Simulation summary

Calculations on chalcopyrite ZnSiAs2 (space group I-42d) with PBEsol on HSE06 bands+SOC yield a directionally averaged electron mobility at 300 K of 412.1 cm2/V·s, an electron mobility perpendicular to the c axis at 300 K of 490.3 cm2/V·s and an electron mobility along the c axis at 300 K of 255.8 cm2/V·s. Measurements on it find an electron mobility of 40 cm²/(V s) (1e+09 carriers per cm³, 298 K) and an electron mobility of 40 cm²/(V s) (1e+09 carriers per cm³, 298 K, n-type, non-stoichiometric).
With PBEsol on HSE06 bands+SOC, we obtain for AlBN2 (space group Pmc21) a directionally averaged electron mobility at 300 K of 97.57 cm2/V·s, a mean μ$_{e}$ in the strained plane at 300 K of 130.3 cm2/V·s, an electron drift mobility at 300 K, perpendicular to the strain plane of 32.15 cm2/V·s, a direction-averaged hole drift mobility at 300 K of 56.59 cm2/V·s, a hole mobility at 300 K averaged over directions in the strained plane of 73.27 cm2/V·s and a hole drift mobility perpendicular to the plane of strain (T = 300 K) of 23.23 cm2/V·s.
With PBEsol on HSE06 bands+SOC, we obtain for ordered Ga$_{0.5}$Al$_{0.5}$N (space group R$\bar{3}$m) a directionally averaged electron mobility at 300 K of 558.5 cm2/V·s, an electron mobility perpendicular to the c axis at 300 K of 532.8 cm2/V·s, an electron mobility along the c axis at 300 K of 609.7 cm2/V·s, a direction-averaged hole drift mobility at 300 K of 43.06 cm2/V·s, a basal-plane hole mobility at 300 K of 41.22 cm2/V·s and a μ$_{h}$ along c at 300 K of 46.72 cm2/V·s. Measurements on Ga0.5Al0.5N (alloy, P63mc) find an electron mobility of 74 cm²/(V s) (film, 4.4e+18 carriers per cm³, n-type, Si-In co-doped) and an electron mobility of 33.6 cm²/(V s) (film, doped, 1.4e+18 carriers per cm³, 295 K, Hall mobility, van der Pauw Hall effect). Measurements on Ga0.5Al0.5N (alloy, wurtzite, P63mc) find a hole mobility of 2.7 cm²/(V s) (film, 2.2e+17 carriers per cm³, p-type, Mg-doped, on AlN/sapphire template).
With PBEsol on HSE06 bands+SOC, we obtain for AlB$_{2}$N$_{3}$ (space group Imm2) ((010) plane strained biaxially by -1%) a directionally averaged electron mobility at 300 K of 666.4 cm2/V·s, a mean μ$_{e}$ in the strained plane at 300 K of 682.6 cm2/V·s, an electron drift mobility at 300 K, perpendicular to the strain plane of 634.1 cm2/V·s, a direction-averaged hole drift mobility at 300 K of 164.3 cm2/V·s, a hole mobility at 300 K averaged over directions in the strained plane of 233.7 cm2/V·s and a hole drift mobility perpendicular to the plane of strain (T = 300 K) of 25.69 cm2/V·s.
Calculations on ordered Mg$_{0.5}$Zn$_{0.5}$Se (space group P3m1) (uniaxially strained by -1% along [0001]) with PBEsol on HSE06 bands+SOC yield a directionally averaged electron mobility at 300 K of 424.4 cm2/V·s, an electron mobility along the stress direction at 300 K of 379.0 cm2/V·s, an electron mobility μ$_{e}$ at 300 K averaged over directions normal to the stress axis of 447.1 cm2/V·s, a direction-averaged hole drift mobility at 300 K of 28.46 cm2/V·s, a longitudinal hole mobility μ$_{h}$ (along the stress, T = 300 K) of 27.06 cm2/V·s and a mean hole mobility transverse to the applied stress at 300 K of 29.15 cm2/V·s.
With PBEsol on HSE06 bands+SOC, we obtain for ScGaAl$_{2}$N$_{4}$ (space group P$\bar{4}$2m) (uniaxially strained by -4.5% along [001]) a directionally averaged electron mobility at 300 K of 293.7 cm2/V·s, an electron mobility along the stress direction at 300 K of 300.8 cm2/V·s and an electron mobility μ$_{e}$ at 300 K averaged over directions normal to the stress axis of 290.2 cm2/V·s.
With PBEsol on HSE06 bands+SOC, we obtain for HfSnS$_{4}$ (space group P$\bar{3}$m1) ((0001) plane strained biaxially by +1.5%) a directionally averaged electron mobility at 300 K of 50.77 cm2/V·s, a mean μ$_{e}$ in the strained plane at 300 K of 60.02 cm2/V·s, an electron drift mobility at 300 K, perpendicular to the strain plane of 32.27 cm2/V·s, a direction-averaged hole drift mobility at 300 K of 14.90 cm2/V·s, a hole mobility at 300 K averaged over directions in the strained plane of 6.003 cm2/V·s and a hole drift mobility perpendicular to the plane of strain (T = 300 K) of 32.69 cm2/V·s.
With PBEsol on HSE06 bands+SOC, we obtain for GaAlS$_{2}$Se (space group Cm) (uniaxially strained by -2.4% along [010]) a directionally averaged electron mobility at 300 K of 182.6 cm2/V·s, an electron mobility along the stress direction at 300 K of 178.4 cm2/V·s, an electron mobility μ$_{e}$ at 300 K averaged over directions normal to the stress axis of 184.7 cm2/V·s, a direction-averaged hole drift mobility at 300 K of 17.63 cm2/V·s, a longitudinal hole mobility μ$_{h}$ (along the stress, T = 300 K) of 35.02 cm2/V·s and a mean hole mobility transverse to the applied stress at 300 K of 8.940 cm2/V·s.
Calculations on Sr3S2Te (space group P-3m1) with PBEsol on HSE06 bands+SOC yield a directionally averaged electron mobility at 300 K of 53.96 cm2/V·s, an electron mobility perpendicular to the c axis at 300 K of 54.54 cm2/V·s and an electron mobility along the c axis at 300 K of 52.79 cm2/V·s.
With PBEsol on HSE06 bands+SOC, we obtain for ordered GeS$_{0.5}$Te$_{0.5}$ (space group Cm) a directionally averaged electron mobility at 300 K of 351.5 cm2/V·s, a mean μ$_{e}$ in the strained plane at 300 K of 308.9 cm2/V·s and an electron drift mobility at 300 K, perpendicular to the strain plane of 436.8 cm2/V·s.
With PBEsol on HSE06 bands+SOC, we obtain for Al$_{3}$As$_{2}$Sb (space group I$\bar{4}$m2) ((001) plane strained biaxially by -4.5%) (remark: doubtful) a directionally averaged electron mobility at 300 K of 540.4 cm2/V·s, a mean μ$_{e}$ in the strained plane at 300 K of 470.1 cm2/V·s, an electron drift mobility at 300 K, perpendicular to the strain plane of 681.1 cm2/V·s, a direction-averaged hole drift mobility at 300 K of 852.8 cm2/V·s, a hole mobility at 300 K averaged over directions in the strained plane of 1035 cm2/V·s and a hole drift mobility perpendicular to the plane of strain (T = 300 K) of 488.9 cm2/V·s.
Calculations on YSc$_{2}$InN$_{4}$ (space group Pmm2) ((010) plane strained biaxially by +2%) with PBEsol on HSE06 bands+SOC yield a directionally averaged electron mobility at 300 K of 269.6 cm2/V·s, a mean μ$_{e}$ in the strained plane at 300 K of 344.7 cm2/V·s, an electron drift mobility at 300 K, perpendicular to the strain plane of 119.5 cm2/V·s, a direction-averaged hole drift mobility at 300 K of 90.14 cm2/V·s, a hole mobility at 300 K averaged over directions in the strained plane of 35.72 cm2/V·s and a hole drift mobility perpendicular to the plane of strain (T = 300 K) of 199.0 cm2/V·s.
Calculations on YInAl$_{2}$N$_{4}$ (space group I$\bar{4}$) with PBEsol on HSE06 bands+SOC yield a directionally averaged electron mobility at 300 K of 485.4 cm2/V·s, an electron mobility perpendicular to the c axis at 300 K of 530.6 cm2/V·s, an electron mobility along the c axis at 300 K of 395.0 cm2/V·s, a mean μ$_{e}$ in the strained plane at 300 K of 530.6 cm2/V·s and an electron drift mobility at 300 K, perpendicular to the strain plane of 395.0 cm2/V·s.
Calculations on Sc$_{2}$O$_{2}$Se (space group P$\bar{3}$m1) (uniaxially strained by -1% along [0001]) with PBEsol on HSE06 bands+SOC yield a directionally averaged electron mobility at 300 K of 58.50 cm2/V·s, an electron mobility along the stress direction at 300 K of 48.17 cm2/V·s, an electron mobility μ$_{e}$ at 300 K averaged over directions normal to the stress axis of 63.67 cm2/V·s, a direction-averaged hole drift mobility at 300 K of 64.38 cm2/V·s, a longitudinal hole mobility μ$_{h}$ (along the stress, T = 300 K) of 12.22 cm2/V·s and a mean hole mobility transverse to the applied stress at 300 K of 90.46 cm2/V·s.
Calculations on TiSi$_{2}$C$_{3}$ (space group P3m1) (5 GPa) with PBEsol on HSE06 bands+SOC (remark: doubtful) yield a directionally averaged electron mobility at 300 K of 119.9 cm2/V·s, an electron mobility perpendicular to the c axis at 300 K of 178.9 cm2/V·s, an electron mobility along the c axis at 300 K of 1.912 cm2/V·s and a basal-plane hole mobility at 300 K of 125.2 cm2/V·s.
With PBEsol on HSE06 bands+SOC, we obtain for rhombohedral aluminium carbide (uniaxially strained by +3% along [11$\bar{2}$0]) a directionally averaged electron mobility at 300 K of 210.7 cm2/V·s, an electron mobility along the stress direction at 300 K of 467.9 cm2/V·s, an electron mobility μ$_{e}$ at 300 K averaged over directions normal to the stress axis of 82.08 cm2/V·s, a direction-averaged hole drift mobility at 300 K of 63.65 cm2/V·s, a longitudinal hole mobility μ$_{h}$ (along the stress, T = 300 K) of 33.88 cm2/V·s and a mean hole mobility transverse to the applied stress at 300 K of 78.53 cm2/V·s.
Calculations on BeSiP$_{2}$ (space group I$\bar{4}$2d) with PBEsol on HSE06 bands+SOC yield a directionally averaged electron mobility at 300 K of 563.1 cm2/V·s, an electron mobility perpendicular to the c axis at 300 K of 570.7 cm2/V·s, an electron mobility along the c axis at 300 K of 548.0 cm2/V·s, a direction-averaged hole drift mobility at 300 K of 302.1 cm2/V·s, a basal-plane hole mobility at 300 K of 303.3 cm2/V·s and a μ$_{h}$ along c at 300 K of 299.6 cm2/V·s.
Calculations on TiSi$_{3}$C$_{4}$ (space group P3m1) (uniaxially strained by +2.4% along [1$\bar{1}$00]) with PBEsol on HSE06 bands+SOC (remark: doubtful) yield a directionally averaged electron mobility at 300 K of 137.9 cm2/V·s, an electron mobility along the stress direction at 300 K of 205.0 cm2/V·s and an electron mobility μ$_{e}$ at 300 K averaged over directions normal to the stress axis of 104.4 cm2/V·s.
Calculations on SrBe2P2 (space group I4/mmm) with PBEsol on HSE06 bands+SOC yield a directionally averaged electron mobility at 300 K of 109.6 cm2/V·s, an electron mobility perpendicular to the c axis at 300 K of 129.4 cm2/V·s, an electron mobility along the c axis at 300 K of 70.07 cm2/V·s, a direction-averaged hole drift mobility at 300 K of 63.85 cm2/V·s, a basal-plane hole mobility at 300 K of 83.84 cm2/V·s and a μ$_{h}$ along c at 300 K of 23.87 cm2/V·s.
With PBEsol on HSE06 bands+SOC, we obtain for HfSnO$_{4}$ (space group Cmmm) ((100) plane strained biaxially by -0.75%) a directionally averaged electron mobility at 300 K of 180.0 cm2/V·s, a mean μ$_{e}$ in the strained plane at 300 K of 181.4 cm2/V·s and an electron drift mobility at 300 K, perpendicular to the strain plane of 177.1 cm2/V·s.
With PBEsol on HSE06 bands+SOC, we obtain for ScGa2AlN4 (space group I-4) a directionally averaged electron mobility at 300 K of 371.1 cm2/V·s, an electron mobility perpendicular to the c axis at 300 K of 404.2 cm2/V·s and an electron mobility along the c axis at 300 K of 304.9 cm2/V·s.
Calculations on Al2PSb (space group R3m) (at 4 GPa) with PBEsol on HSE06 bands+SOC yield a directionally averaged electron mobility at 300 K of 410.2 cm2/V·s, an electron mobility perpendicular to the c axis at 300 K of 426.9 cm2/V·s and an electron mobility along the c axis at 300 K of 377.0 cm2/V·s.
With PBEsol on HSE06 bands+SOC, we obtain for B4P3Sb (space group Amm2) (-0.75% uniaxial strain along [100]) (remark: doubtful) a directionally averaged electron mobility at 300 K of 775.2 cm2/V·s, an electron mobility along the stress direction at 300 K of 567.2 cm2/V·s, an electron mobility μ$_{e}$ at 300 K averaged over directions normal to the stress axis of 879.2 cm2/V·s, a direction-averaged hole drift mobility at 300 K of 2123 cm2/V·s, a longitudinal hole mobility μ$_{h}$ (along the stress, T = 300 K) of 3926 cm2/V·s and a mean hole mobility transverse to the applied stress at 300 K of 1222 cm2/V·s.
With PBEsol on HSE06 bands+SOC, we obtain for ScGaAlN3 (space group P3m1) a directionally averaged electron mobility at 300 K of 222.7 cm2/V·s, an electron mobility perpendicular to the c axis at 300 K of 228.1 cm2/V·s, an electron mobility along the c axis at 300 K of 211.8 cm2/V·s, a mean μ$_{e}$ in the strained plane at 300 K of 228.1 cm2/V·s, an electron drift mobility at 300 K, perpendicular to the strain plane of 211.8 cm2/V·s and a direction-averaged hole drift mobility at 300 K of 104.4 cm2/V·s.
With PBEsol on HSE06 bands+SOC, we obtain for GaAl$_{2}$P$_{2}$Sb (space group I$\bar{4}$m2) (uniaxially strained by -3.6% along [001]) a directionally averaged electron mobility at 300 K of 320.8 cm2/V·s, an electron mobility along the stress direction at 300 K of 62.16 cm2/V·s, an electron mobility μ$_{e}$ at 300 K averaged over directions normal to the stress axis of 450.1 cm2/V·s, a direction-averaged hole drift mobility at 300 K of 466.8 cm2/V·s, a longitudinal hole mobility μ$_{h}$ (along the stress, T = 300 K) of 284.8 cm2/V·s and a mean hole mobility transverse to the applied stress at 300 K of 557.8 cm2/V·s.
Calculations on CdZnS2 (space group P-4m2) with PBEsol on HSE06 bands+SOC yield a directionally averaged electron mobility at 300 K of 409.4 cm2/V·s, an electron mobility perpendicular to the c axis at 300 K of 409.4 cm2/V·s, an electron mobility along the c axis at 300 K of 409.2 cm2/V·s, a direction-averaged hole drift mobility at 300 K of 42.68 cm2/V·s, a basal-plane hole mobility at 300 K of 44.00 cm2/V·s and a μ$_{h}$ along c at 300 K of 40.02 cm2/V·s.
With PBEsol on HSE06 bands+SOC, we obtain for zinc-blende indium(III) nitride ((001) plane strained biaxially by -0.8%) a directionally averaged electron mobility at 300 K of 10930 cm2/V·s, a mean μ$_{e}$ in the strained plane at 300 K of 11250 cm2/V·s, an electron drift mobility at 300 K, perpendicular to the strain plane of 10290 cm2/V·s, a direction-averaged hole drift mobility at 300 K of 114.7 cm2/V·s, a hole mobility at 300 K averaged over directions in the strained plane of 119.6 cm2/V·s and a hole drift mobility perpendicular to the plane of strain (T = 300 K) of 104.7 cm2/V·s. Experiment gives unstrained InN (wurtzite, P63mc) a hole mobility of 30 cm²/(V s) (300 K). Experiment gives unstrained InN (zincblende, F-43m) an electron mobility of 220 cm²/(V s) (300 K).
With PBEsol on HSE06 bands+SOC, we obtain for Be2SSe (space group P-4m2) (at 4.5 GPa) (remark: doubtful) a directionally averaged electron mobility at 300 K of 896.0 cm2/V·s, an electron mobility perpendicular to the c axis at 300 K of 759.9 cm2/V·s, an electron mobility along the c axis at 300 K of 1168 cm2/V·s, a direction-averaged hole drift mobility at 300 K of 334.6 cm2/V·s, a basal-plane hole mobility at 300 K of 355.8 cm2/V·s and a μ$_{h}$ along c at 300 K of 292.2 cm2/V·s.
Calculations on SrMgTe2 (space group R-3m) with PBEsol on HSE06 bands+SOC yield a directionally averaged electron mobility at 300 K of 74.94 cm2/V·s, an electron mobility perpendicular to the c axis at 300 K of 62.53 cm2/V·s, an electron mobility along the c axis at 300 K of 99.75 cm2/V·s, a direction-averaged hole drift mobility at 300 K of 57.49 cm2/V·s, a basal-plane hole mobility at 300 K of 41.05 cm2/V·s and a μ$_{h}$ along c at 300 K of 90.38 cm2/V·s.
With PBEsol on HSE06 bands+SOC, we obtain for ScIn$_{2}$N$_{3}$ (space group Imm2) a directionally averaged electron mobility at 300 K of 661.1 cm2/V·s and a direction-averaged hole drift mobility at 300 K of 28.41 cm2/V·s.
Calculations on ordered Sc$_{0.5}$In$_{0.5}$N (space group P$\bar{4}$m2) (uniaxially strained by +0.75% along [001]) with PBEsol on HSE06 bands+SOC yield a directionally averaged electron mobility at 300 K of 679.5 cm2/V·s, an electron mobility along the stress direction at 300 K of 555.7 cm2/V·s, an electron mobility μ$_{e}$ at 300 K averaged over directions normal to the stress axis of 741.4 cm2/V·s, a direction-averaged hole drift mobility at 300 K of 43.17 cm2/V·s, a longitudinal hole mobility μ$_{h}$ (along the stress, T = 300 K) of 50.85 cm2/V·s and a mean hole mobility transverse to the applied stress at 300 K of 39.32 cm2/V·s.
Calculations on YScInN$_{3}$ (space group Imm2) with PBEsol on HSE06 bands+SOC yield a directionally averaged electron mobility at 300 K of 218.6 cm2/V·s, a mean μ$_{e}$ in the strained plane at 300 K of 153.7 cm2/V·s, an electron drift mobility at 300 K, perpendicular to the strain plane of 348.5 cm2/V·s, a direction-averaged hole drift mobility at 300 K of 90.33 cm2/V·s, a hole mobility at 300 K averaged over directions in the strained plane of 63.44 cm2/V·s and a hole drift mobility perpendicular to the plane of strain (T = 300 K) of 144.1 cm2/V·s.